Simulation summary

With PBEsol, we obtain for tetragonal BGaP₂ (space group P4̄m2, #115) (remark: without LO-TO splitting) a highest Γ-point phonon frequency of 677 cm⁻¹. Calculations on NiAs-type SnCu (-1.2% biaxial strain parallel to (0001)) with r2SCAN yield a calculated electronic band gap of 0.0 eV. With MEAM (force field), we obtain for L10 CuPd a volume per atom of 13 A^3/atom. In experiments on CuPd (Pm-3m), the volume is 13.34 Å³/atom (diffraction). With PBE, we obtain for fcc Cu (+0.75% biaxial strain parallel to (001)) a D(E) averaged from about 0.2 eV below to about 0.2 eV above EF of 0.304 states/eV per atom, an average vF of 10.90 10⁵ m/s, a polarization-averaged intraband plasma energy of 8.945 eV, an intraband plasma frequency ωp (E ∥ ab) of 8.950 eV, an unscreened plasma frequency along c of 8.934 eV and a bulk resistivity × MFP, directional mean of 6.789 10⁻¹⁶ Ω m². In experiments on unstrained Cu (Fm-3m), the plasma energy is 9.3 eV (bulk, Drude parameter), the plasma energy is 9.3 eV (bulk) and the plasma energy is 8.4 eV (300 K, infrared Drude fit). With GFN1-xTB (tight binding), we obtain for CuAu-ordered In₀.₅Ga₀.₅P (-2% biaxial strain parallel to (001)) a strain-induced change in total energy of 6.010 meV per atom and a mean in-plane stress (negative in compression) of -2.037 GPa. Calculations on PbF2 (space group Fm-3m) with GLLB-SC yield a me* of 0.74 m_0. Calculations on rock salt PbSe with HSE06@PBE yield a calculated electronic band gap of 0.6 eV. In experiments on it, the band gap is 0.26 eV (NaCl type, at L). Calculations on 3R-CuInO₂ (at 6 GPa) with PET-OMAD-S (machine-learned potential) yield a c44 of 8.66 GPa and a VRH Poisson's ratio of 0.415. Calculations on B20 PdAl with r2SCAN yield a volume per atom of 14 A^3/atom. Calculations on rhombohedral ordered Cd₀.₅Zn₀.₅O (space group R3m, #160) with PBEsol yield a c44 of 17.55 GPa, a VRH Poisson's ratio of 0.404, a polycrystalline P-wave velocity of 4.889 km s⁻¹, an aggregate shear-wave velocity VS of 1.960 km s⁻¹ and a Debye temperature from elastic constants of 274.8 K. Calculations on In2AlN3 (space group I-4m2) (+2.4% uniaxial strain along [001]) with HSE06@PBE yield a calculated lowest direct band-gap energy E_dir of 1.429 eV. With PBEsol, we obtain for hcp Mg (space group P63/mmc) (at 4 GPa) a volume per atom of 21 A^3/atom. When Mg (P63/mmc) at ambient pressure is measured, the volume is 23.79 Å³/atom (diffraction). Calculations on trigonal ZrHf₂C₃ (space group P3̄m1, #164) with PBE yield a D(E) averaged from about 0.2 eV below to about 0.2 eV above EF of 0.143 states/eV per atom. With PBEsol, we obtain for L12 ScAl₃ a K0 of 92 GPa. In the lab, it shows a bulk modulus of 99 GPa (L1_2, 298 K). Calculations on cubic HgF₂ (space group Fm3̄m, #225) with r2SCAN+rVV10 yield a calculated electronic band gap of 1.4 eV. Calculations on δ′-NbN (space group P6₃/mmc, #194) (+1% biaxial strain parallel to (0001)) with PET-MAD-S 1.6 (machine-learned potential) yield a volume per atom of 11 A^3/atom. Measurements on unstrained NbN (P63/mmc) find a volume of 10.55 Å³/atom (diffraction).